Simulation summary

CoHf3Te in P21/m, no. 11 / r²SCAN / formation enthalpy -0.40 eV per atom
YAsO3 in R-3, no. 148 / r²SCAN+rVV10 / formation enthalpy -2.56 eV per atom
RbTbMo2O8 in P-3m1 / r²SCAN / formation enthalpy -2.61 eV per atom
CuPtY in Cmcm, no. 63 / r²SCAN / formation enthalpy -0.86 eV per atom
Pd7BiTe2 in I4/mmm / r²SCAN / formation enthalpy -0.25 eV per atom
NpY2K3S6 in C2/m, no. 12 / r²SCAN+rVV10 / formation enthalpy -2.12 eV per atom
AlMnNi2 in Fm-3m, no. 225 / r²SCAN / formation enthalpy -0.50 eV per atom; vs experimental value: AlMnNi2 (alloy, Pm-3m): formation enthalpy -128 kJ/mol (high-temperature direct reaction calorimetry)
Na2Fe(CO3)(PO4) in P21/m / r²SCAN+U / formation enthalpy -2.12 eV per atom
InZn2Mg4 in R-3m, no. 166 / r²SCAN / formation enthalpy -0.02 eV per atom
Np3LaRb4S8 in R-3m, no. 166 / r²SCAN+rVV10 / formation enthalpy -1.99 eV per atom
Zn6Au2Y in P4/mmm, no. 123 / r²SCAN / formation enthalpy -0.33 eV per atom
NiAg2TeO6 in P-1, no. 2 / r²SCAN+U / formation enthalpy -0.72 eV per atom